DFT results

When tin selenide (SnSe) (space group P6_3mc, hexagonal) is calculated with DFT (r2SCAN), the volume is 32.0 Å³/atom. Experiment gives SnSe (Fm-3m) a volume of 27.27 Å³/atom (diffraction).
When CsSrSb (space group P4/nmm, tetragonal) is calculated with DFT-PBE, the energy of formation is -0.81 eV/atom.